Compound  Symmetry  System  Functional  Remark  Result  observed
TiTaNbC3  P3m1, No. 156  -  DFT (PBEsol)  -  density of states within about 0.4 eV of the Fermi level 0.316 states/eV per atom; shear modulus (Hill average) 218.6 GPa; Young's modulus (Hill average) 530.5 GPa; elastic constant C11 594.5 GPa; elastic constant C12 151.1 GPa; elastic constant C13 184.5 GPa  -
MgZn3O4  P3m1, No. 156  -  HSE06@PBE  -  theoretical band gap 2.9 eV  Mg0.25Zn0.75O (alloy, wurtzite, P63mc): band gap = 3.8 eV (film, 300 K, optical absorption)
InGaAs2(100) surface  C2, No. 5  14.8 Å slab  DFT (PBE)  -  electron affinity 4.3 eV  -
NiZnSe2(11-20) surface  R-3m, No. 166  3.6 Å slab  DFT-LDA  -  density of states within about 0.2 eV of the Fermi level 1.214 states/eV per atom  -
Pb2SSe(11-20) surface  R-3m, No. 166  6.4 Å slab  DFT (PBEsol)  -  work function 4.4 eV  -
RuAl2  Fddd, No. 70  Cd_Al defect, 1/16 substitution  DFT (r2SCAN)  -  lattice constant a 4.721 Å; lattice constant b 8.020 Å; lattice constant c 8.871 Å; mean distance from the doped site to its 10 nearest neighbours 2.717 Å; change in volume per atom 1.924 %  -
Nb2AsP(010) surface  Imm2, No. 44  11.9 Å slab  DFT (r2SCAN)  -  work function 4.6 eV  -
Ti4Ge2Ni3Si3  C2, No. 5  -  DFT (PBEsol)  -  formation energy -0.4 eV per atom  -
yttrium orthoaluminate (YAlO3)  Imma, No. 74  Zr_Y defect, 1/8 substitution  DFT (PBEsol)  -  substitution energy 3.0 eV  -
ZnCdGe2P4  I-4, No. 82  -  DFT (PBEsol)  -  lattice constant a 5.571 Å; lattice constant c 10.81 Å  -
CsRbMnHgF6  F-43m, No. 216  -  PBEsol+U  doubtful  volume 17 Å³ per atom  -
Al3In2GaTe3Se3  -  isolated sheet  DFT (PBEsol)  doubtful  electron affinity 3.6 eV  -
MgGeO3  C2/m  (001) surface, 11.9 Å film  HSE06@PBE  -  ionization potential 8.5 eV  -
cesium lead chloride (CsPbCl3)  Pnma, No. 62  -  DFT (PBE)  doubtful: it includes the strain energy of another functional's geometry  formation energy -1.6 eV per atom  -
ZnSnAs2  R3m  -  DFT (r2SCAN)  -  lattice constant a 4.153 Å; lattice constant c 20.33 Å  -
Ga4TeSe3  Cm  sheet, 1 layer  r2SCAN+D3(BJ)  -  formation energy -0.5 eV per atom  -
scandium aluminate (ScAlO3)  R32, No. 155  Ga_Al defect, 1/8 substitution  PET-OMat-S (machine-learned potential)  -  substitution energy 2.9 eV  -
monoclinic indium monoselenide  -  isolated sheet, 2-layer stack  DFT-LDA  -  cleavage energy 0.4 J/m²  -
Co3Pt2Ni2  I4/mmm, No. 139  -  DFT (r2SCAN)  doubtful: it includes the strain energy of another functional's geometry  formation energy -0.1 eV per atom  -
Ga7AlSbP2As5  Pm  -  DFT (PBE)  doubtful: it includes the strain energy of another functional's geometry  formation energy -0.3 eV per atom  -
tetragonal strontium hafnate(100) surface  I4/mcm, No. 140  5.8 Å slab  DFT (PBE)  -  ionization potential 5.3 eV  -
HfTiS2Se2  P-3m1, No. 164  -  vdW-DF-cx  doubtful: it includes the strain energy of another functional's geometry  formation energy -1.4 eV per atom  -
Si3Ge2Sn(11-20) surface  P3m1, No. 156  d_slab = 6.0 Å, hydrogen termination  DFT (r2SCAN)  -  electron affinity 3.2 eV  -
Cu  Fm-3m  (110) surface, 7.5 Å film  DFT (PBEsol)  -  surface energy 1.9 J/m²  Cu (Fm-3m): mean surface energy = 1.78 J/m²